{"compound": "M-type YTaO4", "measured": "YTaO4 (P2/c): volume 12.22 Å³/atom (diffraction)", "method": "SevenNet-l3i5 (machine-learned potential)", "volume [Å³ per atom]": 12.6}
{"compound": "WN", "space_group": "P63/mmc", "system": "Nb_W defect (site 2 of 2), 1 of 16 replaced", "method": "SevenNet-0 (machine-learned potential)", "substitution energy [eV]": -1.02}
{"compound": "VWCN", "space_group": "R3m", "method": "MACE-MPA-0 (machine-learned potential)", "formation energy [eV per atom]": -0.43}
{"compound": "WMoSeTe3", "space_group": "P3m1", "system": "neutral W-on-Mo antisite, 24-atom cell", "method": "PBE0@PBE", "calculated widest gap near the Fermi level [eV]": 1.741, "calculated gap between filled and empty levels [eV]": 1.741}
{"compound": "LiAgF2", "space_group": "Pmn21", "system": "(100) surface, 9.4 Å film", "method": "HSE06@PBE", "ionization energy [eV]": 7.52}
{"compound": "TiNbN2(11-20) surface", "space_group": "P-6m2", "system": "5.9-Å-thick slab", "method": "MACE-MPA-0 (machine-learned potential)", "surface energy [J/m²]": 2.34}
{"compound": "wolframite-type InNbO4(001) surface", "system": "5.2-Å-thick slab", "method": "GGA-PBE", "electron affinity [eV]": 4.41}
{"compound": "Ta3N5(001) surface", "space_group": "Cmcm", "system": "10.3-Å-thick slab", "measured": "Ta3N5 (orthorhombic, Cmcm): ionisation energy 6.2 eV (nanostructure, UPS)", "method": "GGA-PBE", "ionization energy [eV]": 4.81}
{"compound": "Ga4TeSe2S", "space_group": "P3m1", "system": "neutral v_Se defect (site 1 of 2), vs. pure elements, 32 atoms/cell", "method": "SevenNet-l3i5+D3(BJ) (machine-learned potential)", "formation energy [eV]": 2.52}
{"compound": "AlH3", "space_group": "Pnnm", "system": "(010) surface, 3.7 Å film", "method": "PET-OMAD-S (machine-learned potential)", "surface energy [J/m²]": 0.50}
{"compound": "In3Ga3Al2N8", "space_group": "Cm", "method": "PET-MAD-S 1.6 (machine-learned potential)", "formation energy [eV per atom]": -0.63}
{"compound": "graphite (C)", "space_group": "P63/mmc", "measured": "a = 2.456, c = 6.706 Å (graphite), density 3.51 g/cm³ (lonsdaleite)", "method": "r²SCAN+rVV10", "lattice constant a [Å]": 2.455, "lattice constant c [Å]": 6.696, "density [g/cm³]": 2.282, "mean distance to the nearest neighbour [Å]": 1.418, "mean spacing of the layers [Å]": 3.348}
{"compound": "GaAl3O6", "space_group": "Cm", "system": "neutral v_O defect (site 1 of 6), vs. pure elements, 30 atoms/cell", "method": "SevenNet-0 (machine-learned potential)", "formation energy [eV]": 7.05}
{"compound": "K4HfCS6(010) surface", "space_group": "Imm2", "system": "11.3-Å-thick slab", "method": "rSCAN", "remark": "doubtful: it includes the strain energy of another functional's geometry", "surface energy [J/m²]": 0.23}
{"compound": "Ga3N2As", "space_group": "I-4m2", "method": "PBE+D3(BJ)", "remark": "doubtful: it includes the strain energy of another functional's geometry", "formation energy [eV per atom]": -0.20}
{"compound": "CSi7(11-20) surface", "space_group": "P3m1", "system": "3.6-Å-thick slab", "method": "PET-MAD-S 1.6 (machine-learned potential)", "surface energy [J/m²]": 0.84}
{"compound": "OsPtO4(010) surface", "space_group": "Cmmm", "system": "9.7-Å-thick slab", "method": "RPBE", "calculated band gap [eV]": 0.00}
{"compound": "AlVO4(100) surface", "space_group": "I-4m2", "system": "5.5-Å-thick slab", "method": "PET-OMat-S (machine-learned potential)", "surface energy [J/m²]": 0.70}
{"compound": "InAlPAs", "space_group": "R3m", "system": "Ge_In defect, 1 of 7 replaced", "method": "LAK", "remark": "doubtful: it includes the strain energy of another functional's geometry", "substitution energy [eV]": 1.54}
{"compound": "PtTe", "space_group": "R-3m", "system": "two-dimensional structure, layer number N = 1", "method": "r²SCAN+rVV10", "work function [eV]": 4.83}
{"compound": "GaAl3As2Sb2", "space_group": "Pm", "method": "GGA-PBEsol", "mean distance from Sb to its 4 nearest neighbours [Å]": 2.619}
{"compound": "RbReN2F2", "space_group": "C2/c", "method": "GGA-PBEsol", "volume [Å³ per atom]": 16.8}
{"compound": "CeLaSb2Te2", "space_group": "P4mm", "system": "neutral La_Ce defect, calculated in a cell of 24 atoms", "method": "GGA-PBEsol", "remark": "doubtful", "net spin moment of the cell [μB]": 1.247}
{"compound": "WMoSe2Te2", "space_group": "Cm", "system": "two-dimensional structure, layer number N = 1", "method": "rev-vdW-DF2", "ionization energy [eV]": 5.12}
{"compound": "B4N2PAs(11-20) surface", "space_group": "P3m1", "system": "4.4-Å-thick slab", "method": "LDA", "remark": "doubtful: it includes the strain energy of another functional's geometry", "surface energy [J/m²]": 0.49}
{"compound": "CaMoO4", "space_group": "I41/amd", "method": "TPSS", "electron effective mass [electron masses]": 1.27}
{"compound": "Co2Si", "space_group": "Pnma", "system": "(100) surface, 9.6 Å film", "method": "r²SCAN", "remark": "doubtful", "work function [eV]": 4.37}
{"compound": "GaZnAlO4", "space_group": "R3m", "system": "neutral Ga_Al defect, vs. pure elements, 28 atoms/cell", "method": "GGA-PBE", "remark": "doubtful: it includes the strain energy of another functional's geometry", "formation energy [eV]": 2.43}
{"compound": "CoSi", "system": "thin (001)-oriented layer, ca. 9 Å thick", "method": "GGA-PBE", "work function [eV]": 4.55}
{"compound": "La5YO9", "space_group": "P3m1", "method": "r²SCAN", "calculated widest gap near the Fermi level [eV]": 4.288, "calculated gap between filled and empty levels [eV]": 4.288}
{"compound": "ScInGa3AlN6", "space_group": "Cm", "method": "MACE-MPA-0 (machine-learned potential)", "shear modulus (Hill average) [GPa]": 67.78, "Young's modulus (Hill average) [GPa]": 175.1, "highest zone-centre vibration of the computed cell [cm⁻¹]": 701.5, "energy of mixing from In2Ga3AlN6 and Sc2Ga3AlN6 in the Cm structure [meV/atom]": -6.525}
{"compound": "SnPbTe2", "space_group": "P4/nmm", "system": "neutral Pb_Te defect (next to 5 Pb and 1 Sn), vs. pure elements, 32 atoms/cell", "method": "PET-OMat-S (machine-learned potential)", "formation energy [eV]": 1.90}